Simulation summary

RbPt2O3 (R-3m) by GGA-PBE -> total magnetic moment per atom 0.00 μB/atom
In₃Ho (#221) by r²SCAN (remark: 4f moments left out) -> total magnetic moment per atom 0.00 μB/atom
ZnSrB₄ (#65) by r2SCAN+rVV10 -> total magnetic moment per atom 0.00 μB/atom
AuCuLa₂Se₄ (#13) by r2SCAN+rVV10 -> total magnetic moment per atom 0.00 μB/atom
ordered In₀.₄Al₀.₆P (#119) by r2SCAN+rVV10 -> total magnetic moment per atom 0.00 μB/atom
ordered Rb₂.₅Na₀.₅P (#187) by LAK -> total magnetic moment per atom 0.00 μB/atom
FeLiPO₄ (#85) by r2SCAN+U+rVV10 -> total magnetic moment per atom 0.00 μB/atom; vs experiment: FeLiPO4 (orthorhombic olivine, Pnma): saturation moment per atom 0.6286 μB (single crystal, in a saturating field, 5 K, pulsed-field magnetization)
AlTi₂ScC₄ (#71) by r²SCAN -> total magnetic moment per atom 0.00 μB/atom
AgLuSi (#189) by r²SCAN -> total magnetic moment per atom 0.00 μB/atom
Nb₂ZrN (#129) by r²SCAN -> total magnetic moment per atom 0.00 μB/atom
CdTiB₂O₆ (#148) by r²SCAN -> total magnetic moment per atom 0.00 μB/atom
Cu₅Tl₂O₈ (#71) by r²SCAN -> total magnetic moment per atom 0.00 μB/atom
LuBrF (#166) by r2SCAN+rVV10 -> total magnetic moment per atom 0.00 μB/atom
Bi₄Mg₅Pr (#164) by r²SCAN (remark: 4f moments left out) -> total magnetic moment per atom 0.00 μB/atom
AlTeI₇ (#2) by r2SCAN+D4 -> total magnetic moment per atom 0.00 μB/atom
La₂O₂Se (#164) by r²SCAN -> total magnetic moment per atom 0.00 μB/atom